We ran HSEsol on MgZnTe2 in Pmn21 and found that its calculated VBM–CBM gap is 2.34 eV.
We ran PBE0@PBE on ordered Mg0.25Zn0.75O in P3m1, #156 ((10-10) in-plane biaxial strain of -2.25%) and found that its calculated VBM–CBM gap is 3.56 eV. As measured, Mg0.25Zn0.75O (alloy, P63mc) has a band gap of 3.83 eV (film, optical absorption).
We ran DFT-PBE on LiNbF3 in R-3, #148 and found that its calculated VBM–CBM gap is 0.00 eV.
We ran GW (G0W0@PBE) on CsGeClI2 in P4/mmm and found that its calculated VBM–CBM gap is 0.71 eV.
We ran LAK on LaAgSTe in P21/c (+0.8% biaxial strain in the (010) plane) and found that its calculated VBM–CBM gap is 1.11 eV.
We ran revPBE on ordered PbS0.5Se0.5 in P4/mmm, #123 (uniaxially strained by +1% along [001]) and found that its calculated VBM–CBM gap is 0.24 eV. As measured, unstrained PbS0.5Se0.5 (alloy, Fm-3m) has a band gap of 0.33 eV (300 K).
When Mg2CaHgO4 in R3m (at 10 GPa) is calculated with DFT-HSE06, the calculated VBM–CBM gap is 2.73 eV.
We ran PBE0@PBE on LiSbS2 in R-3m, #166 (uniaxially strained by -1% along [11-20]) and found that its calculated VBM–CBM gap is 1.99 eV.
When GeGaSbSe4 in I-4m2 is calculated with DFT-PBEsol, the calculated VBM–CBM gap is 0.00 eV.
When Hf3ZrCN3 in Pmm2, #25 (-3% biaxial strain in (001), no Poisson relaxation) is calculated with DFT-PBEsol, the calculated VBM–CBM gap is 0.00 eV.
When Sc2Ge2S5 in P-3m1, #164 is calculated with DFT-HSE06, the calculated VBM–CBM gap is 1.37 eV.
We ran PW91 on ordered Hf0.5Zr0.5O2 in I4_1/a, #88 and found that its calculated VBM–CBM gap is 4.33 eV.
When SrPbAsI in Pmm2, #25 (0.5 GPa) is calculated with DFT-PBEsol (remark: doubtful: the gap is so narrow that the bands may be crossed or inverted), the calculated VBM–CBM gap is 0.13 eV.
When VMn in Pm-3m, #221 ([001], [110] shear strain component = +3.6%) is calculated with AM05, the calculated VBM–CBM gap is 0.00 eV.
We ran GW (G0W0@PBE) on BVO4 in Cmmm, #65 and found that its calculated VBM–CBM gap is 0.86 eV.
We ran DFT-PBEsol on SnSi5C6 in P3m1, #156 (10 GPa) and found that its calculated VBM–CBM gap is 0.67 eV.
We ran PBE+U on Cu2CaO2 in C2/c, #15 (lattice parameters set to Cu2PbO2 values) and found that its calculated VBM–CBM gap is 1.79 eV.
We ran rev-vdW-DF2 on FeBN2 in P-3m1, #164 (2 GPa) and found that its calculated VBM–CBM gap is 0.00 eV.
When ordered Si0.5Ge0.5 in P3m1, #156 is calculated with GW (G0W0@PBE), the calculated VBM–CBM gap is 0.85 eV. Measurements on Si0.5Ge0.5 (alloy, amorphous) find an optical gap of 1.45 eV (film, hydrogenated a-Si,Ge:H, about 50 at.% Ge, glow discharge, Tauc plot).
We ran WC on CoNiTe2 in P-3m1 (+2% uniaxial strain along [0001], other dimensions held) and found that its calculated VBM–CBM gap is 0.00 eV.
We ran PBEsol0 on α-PbO2-type SnO2 in Pbcn and found that its calculated VBM–CBM gap is 3.65 eV. When SnO2 (Pbcn) is measured, the band gap is 3.74 eV (film, optical transmission).
We ran HSE06@PBE on KAu3S2 in C2/m and found that its calculated VBM–CBM gap is 1.97 eV.
We ran PBE0 on GaAlAsBi in I2_12_12_1, #24 ((001) in-plane biaxial strain of -1%) and found that its calculated VBM–CBM gap is 1.30 eV.
We ran GW (G0W0@PBEsol) on 4H-carborundum (uniaxially strained by -2.4% along [0001]) and found that its calculated VBM–CBM gap is 2.94 eV. In the lab, unstrained SiC (4H, P63mc) shows a band gap of 3.26 eV (below 5 K).
We ran DFT-r2SCAN on cubic caesium lead chloride in Pm-3m, #221 and found that its calculated VBM–CBM gap is 2.47 eV.
When IrAl in Pm-3m, #221 (lattice parameters set to NiAl values) is calculated with DFT-r2SCAN, the calculated VBM–CBM gap is 0.00 eV.
When ferroelectric orthorhombic hafnium(IV) oxide is calculated with DFT-PBE, the calculated VBM–CBM gap is 4.42 eV. When HfO2 (phase not stated) is measured, the band gap is 5.68 eV.
When Ga5PAs3Sb in R3m is calculated with PBE+D3, the calculated VBM–CBM gap is 0.00 eV.
When caesium dihydrogen arsenate (CsH2AsO4) in P2_1, #4 is calculated with HSE06@PBE, the calculated VBM–CBM gap is 5.68 eV.
When FeBC in P63mc is calculated with optB86b-vdW, the calculated VBM–CBM gap is 0.00 eV.
We ran PBE0 on HfSSe in P3m1 and found that its calculated VBM–CBM gap is 2.08 eV.
We ran DFT-PBEsol on ordered Ni2Ge0.5Si0.5 in P-6m2, #187 (5 GPa) and found that its calculated VBM–CBM gap is 0.00 eV.